CuHfSi2 in #129, +1.2% biaxial strain in the (001) plane by MGGAC -> electronic density of states near the Fermi level (within about 0.2 eV) 0.392 states/eV per atom
Al2In2P3Sb in #25, on the lattice of In2Al2P3As by r2SCAN meta-GGA -> average nearest-neighbor distance 2.445 Å, average distance from the Sb site to its 4 nearest neighbors 2.635 Å
Pt5V in #65 by AM05 -> net magnetization 0.1 μB/atom
CrV3 in #225 by RPA@r²SCAN -> E_form 0.0 eV per atom
CaNiZn4 in #187, on the lattice of CaNiCu4 by DFT-LDA -> electronic density of states near the Fermi level (within about 0.2 eV) 0.480 states/eV per atom
MnO3Sr2 in #71, -0.5% uniaxial strain along [010] by HSE06 hybrid DFT (remark: doubtful: the k-mesh, or the interpolation on it, may be too coarse) -> net magnetization 0.6 μB/atom
N2TaZn in #141 by PET-MAD-S 1.6 (machine-learned potential) (remark: without LO-TO splitting) -> highest Γ-point phonon frequency 585 cm-1
TiSi2-type Al2Ru by DFT (PBEsol) -> E_form -0.7 eV per atom
Ge2Nb2Y in #139 by r2SCAN meta-GGA -> volume per atom 20 A^3/atom
BaNiPF in P4/nmm by r2SCAN meta-GGA -> volume per atom 19 A^3/atom
Al5P3As2 in C2 by DFT (PBEsol) (remark: without LO-TO splitting) -> highest Γ-point phonon frequency 426 cm-1
HfS5SeZr2 in #156 by r²SCAN+D3(BJ) -> E_form -1.8 eV per atom
SrAsH in P21/m by r²SCAN+D3(BJ)-ATM+SOC -> volume per atom 22 A^3/atom
ReTa4 in #166 by DFT (PBEsol) -> electronic density of states near the Fermi level (within about 0.2 eV) 0.868 states/eV per atom, shear modulus (VRH average) 78.61 GPa, Hill-averaged Young's modulus 212.7 GPa, c11 339.3 GPa, c12 201.3 GPa, c13 184.4 GPa
Fe3V in #221 by r²SCAN+SOC (remark: doubtful) -> electronic density of states near the Fermi level (within about 0.2 eV) 0.955 states/eV per atom, maximum local spin moment 2.374 μB, maximum absolute local orbital moment 0.070 μB
scheelite SrWO4 in I41/a by rSCAN (remark: doubtful: it includes the strain energy of another functional's geometry) -> E_form -2.9 eV per atom [measured: formation enthalpy -1639 kJ/mol (298 K, Barin's thermochemical tables)]
VMo3Cu4Al4 in I4mm, at 16 GPa by HSE06 hybrid DFT -> computed band-gap energy 0.0 eV
AuBa2Mg in #156 by r2SCAN meta-GGA -> electronic density of states near the Fermi level (within about 0.2 eV) 1.076 states/eV per atom, polarization-averaged intraband plasma energy 2.667 eV, ab-plane unscreened plasma frequency 2.642 eV, c-axis unscreened plasma energy 2.717 eV, direction-averaged resistivity scaling figure of merit (ρ0λ) 21.70 10⁻¹⁶ Ω m², product of resistivity and electron mean free path in the ab plane 23.43 10⁻¹⁶ Ω m²
CaMgS2 in #123 by r2SCAN meta-GGA -> effective mass of electrons 0.35 m₀
AlNiRuTi in #216 by PET-OMat-S (machine-learned potential) -> minimum optical phonon frequency ω_min at the Γ point (imaginary modes negative) 187.7 cm-1
Ge2Mo3Si4 in #5 by HSE06 hybrid DFT (remark: doubtful: it includes the strain energy of another functional's geometry) -> ΔH_mix relative to MoSi2 (P6222) and MoGe2 (P6222) 24.78 meV/atom
Nb4S3Se5 in #156, +2.4% uniaxial strain along [1-100], other dimensions held by r²SCAN+D3(BJ) -> minimum optical phonon frequency ω_min at the Γ point (imaginary modes negative) 10.78 cm-1
Ag2CuIn in #47 by HSE06 hybrid DFT (remark: without LO-TO splitting) -> highest Γ-point phonon frequency 160 cm-1
Cs2NaInH6 in Fm-3m by r2SCAN meta-GGA (remark: without LO-TO splitting) -> highest Γ-point phonon frequency 1342 cm-1
HfIr2Sc2 in #164, +0.75% uniaxial strain along [11-20] by HSE06 hybrid DFT (remark: without LO-TO splitting) -> highest Γ-point phonon frequency 263 cm-1
HfSiTi in #139 by DFT (PBEsol) -> volume per atom 17 A^3/atom
Zn3In in P63/mmc by r2SCAN meta-GGA -> electronic density of states near the Fermi level (within about 0.2 eV) 0.323 states/eV per atom
V3Cu in Cmmm by DFT-LDA -> electronic density of states near the Fermi level (within about 0.2 eV) 0.954 states/eV per atom, mean Fermi velocity ⟨vF⟩ 3.150 10⁵ m/s
AgIrSc2 in #71 by PET-OMat-S (machine-learned potential) -> volume per atom 18 A^3/atom
AlInN4Sc2 in #99 by BEEF-vdW -> effective mass of electrons 0.30 m₀
Hg3MgS2Se2 in Cmm2 by TASK -> hole effective mass (harmonic mean over directions) 0.342 m₀
BiInNa2Se4 in #10 by r2SCAN meta-GGA -> effective mass of electrons 0.20 m₀